Calculated properties

compound	symmetry	method	remark	mean atomic volume [Å³ per atom]	observed
gallium aluminum selenide GaAl₂Se₃	C2/m	r2SCAN+D3(BJ)	-	25.0	-
Sr-Al compound Sr₂Al₃	Cmcm	SG4	-	28.2	-
Ba₂CaAlGaP₄	Cm	PET-OMat-S+D3(BJ) (machine-learned potential)	-	24.3	-
ruthenium germanide Ru₈Ge	C2/m	r²SCAN	-	13.8	-
tetragonal Sr₂CoWO₆	-	GGA-PBEsol	not the ground state	12.1	Sr2CoWO6 (P21/c): volume = 12.39 Å³/atom (diffraction)
AlB₂P₂As	C2	r²SCAN	-	15.0	-
yttrium bismuth telluride Y₅Bi₄Te	I4/m	r²SCAN	-	31.2	-
CoPTe	Pmn2₁	r²SCAN	-	17.0	-
Na₂Te₂AsPO₁₀	P1	HSE	-	14.4	-
Sc2Pb3Ge	Pm	optPBE-vdW	-	24.8	-
Hf-Zn-In compound Hf₄Zn₂In₅	P2/m	r2SCAN+SOC	-	20.3	-
indium aluminum sulfide InAlS₂	I4/mcm	PET-MAD-S 1.6 (machine-learned potential)	-	23.0	-
Mg-Gd compound Mg₃Gd	Fm3̄m	MACE-MPA-0 (machine-learned potential)	not the ground state	24.6	volume = 24.41 Å³/atom (diffraction)
Ca5Ga	P4/mmm	MACE-MPA-0 (machine-learned potential)	-	36.1	-
SiSn	P3̄m1	GGA-PBEsol	-	26.8	-
cesium lead tin telluride Cs₂PbSn₂Te₄	C2/m	PET-MAD-S 1.6 (machine-learned potential)	-	40.6	-
cesium cobalt oxide CsCo₃O₆	C2/m	GGA-PBEsol	-	14.0	-
Au2GaSn2	Cmc21	GGA-PBEsol	-	23.6	-
Sr₂Ni₂Sb₂N	P1̄	GGA-PBEsol	-	20.9	-
Ti-Co compound Ti₂Co	I4/mmm	r²SCAN	-	14.4	Ti2Co (Fd-3m): volume = 12.70 Å³/atom (diffraction)
Mn-Co-Ga compound Mn₃Co₄Ga	I4/mmm	GGA-PBEsol	-	11.1	-
cesium carbide CsC₈	P6/mmm	GGA-PBEsol	-	13.9	-
Ti-Nb-V-Co compound Ti₆NbVCo₈	I4/mmm	GGA-PBEsol	-	12.7	-
Ga2S3	I41md	GGA-PBEsol	-	24.3	Ga2S3 (Cc): volume = 21.34 Å³/atom (294 K, diffraction)
MoWMnAl	F-43m	SevenNet-0 (machine-learned potential)	-	14.6	-
hcp Au	-	r²SCAN	-	17.6	volume = 17.77 Å³/atom (diffraction)
MgZnPb₆S₆Se₂	Imm2	HSE	-	25.1	-
rubidium sodium arsenide Rb₂NaAs	P6₃/mmc	MACE-MPA-0 (machine-learned potential)	-	37.3	-
SiO₂	Ibam	GGA-PBEsol	-	13.4	SiO2 (P3221): volume = 12.57 Å³/atom (diffraction)
SrCaZnN2	I4mm	SevenNet-0 (machine-learned potential)	-	18.0	-
Co-Pt-Ni compound Co₃Pt₃Ni₂	Immm	PET-OMat-S (machine-learned potential)	-	12.8	-
francium sodium bromide Fr₂Na₃Br₅	C2/m	r²SCAN	-	36.2	-